Calculated properties

## Hf3SnO8 (hafnium tin oxide) in P-4m2, No. 115
DFT (PBEsol) results
atomic volume: 11 Å³ per atom

## InSbSe4 in Cmmm, No. 65
DFT (PBEsol) results
atomic volume: 27 Å³ per atom

## rock-salt TaC in Fm-3m, +2.25% biaxial strain in the (110) plane
DFT (PBEsol) results
atomic volume: 11 Å³ per atom
experiment: unstrained TaC (Fm-3m): volume 11.04 Å³/atom (diffraction)

## SbTaCl8 in Cmmm, No. 65, under 0.5 GPa
PET-OMat-S+D3(BJ) (machine-learned potential) results
atomic volume: 26 Å³ per atom

## Mn2ZrTiO6 (manganese zirconium titanium oxide) in R3, No. 146
rigid-ion Morse (force field) results
remark: not the ground state
atomic volume: 12 Å³ per atom

## GaN (gallium nitride) in P63/mmc, No. 194
PET-MAD-S 1.6 (machine-learned potential) results
atomic volume: 10 Å³ per atom
experiment: GaN (P63mc): volume 11.52 Å³/atom (diffraction)

## Pb3CGe2 in P3m1, No. 156
LAK results
atomic volume: 30 Å³ per atom

## LiAuO (lithium gold oxide) in Cmme, No. 67
revPBE results
atomic volume: 16 Å³ per atom

## ZrPtSi (zirconium platinum silicide) in Pnma, No. 62
PET-MAD-S 1.6 (machine-learned potential) results
atomic volume: 16 Å³ per atom
experiment: volume 16.17 Å³/atom (295 K, diffraction)

## ZnO (zinc oxide)
DFT (PBEsol) results
atomic volume: 12 Å³ per atom
experiment: volume 11.80 Å³/atom (diffraction)

## W-Ir-Co compound W2IrCo5 in Amm2, No. 38
MACE-MPA-0 (machine-learned potential) results
atomic volume: 12 Å³ per atom

## Ca3PbSe4 (calcium lead selenide) in Pmmm, No. 47
DFT (r2SCAN) results
atomic volume: 27 Å³ per atom

## Li2TaNbO6 in R-3
DFT (LDA) results
atomic volume: 10 Å³ per atom

## ScGaAlN3 (scandium gallium aluminum nitride) in P3m1, No. 156
MACE-MPA-0 (machine-learned potential) results
atomic volume: 10 Å³ per atom

## Ba3Ti2PbO9 (barium titanium lead oxide) in Cmmm, No. 65
DFT (PBEsol) results
atomic volume: 14 Å³ per atom

## orthorhombic PtSi in Pnma, +2% biaxial strain in the (001) plane
PET-OMAD-S (machine-learned potential) results
atomic volume: 15 Å³ per atom
experiment: unstrained PtSi (Pnma): volume 14.95 Å³/atom (diffraction)

## HfTe2 (hafnium telluride) in P-3m1, No. 164, -1.5% [1-100] uniaxial strain
r2SCAN+rVV10 results
atomic volume: 31 Å³ per atom

## ordered In0.75Al0.25N in Pm, No. 6, ε_biax = +1.5% in the (001) plane
DFT (r2SCAN) results
atomic volume: 14 Å³ per atom

## Pt-Ag-Au-In compound Pt4AgAuIn2 in P4/mmm, No. 123
PET-OMat-S (machine-learned potential) results
atomic volume: 17 Å³ per atom

## La-Ni-Ga-Al compound La2Ni2Ga3Al in Amm2, No. 38, ε_biax = -1.5% in the (010) plane
DFT (PBEsol) results
atomic volume: 19 Å³ per atom

## WMoS2Se2 in P3m1, No. 156, ε_biax = -1.5% in the (0001) plane
DFT (LDA) results
atomic volume: 18 Å³ per atom

## BeHg3Zn2S6 in Cm
PET-MAD-S 1.6+D3(BJ) (machine-learned potential) results
atomic volume: 21 Å³ per atom

## hexagonal LaCl3 in P63/m, No. 176, ε_biax = -1.6% in the (0001) plane
DFT (PBEsol) results
atomic volume: 25 Å³ per atom

## BaSb2 in P21/m
DFT (PBE) results
atomic volume: 36 Å³ per atom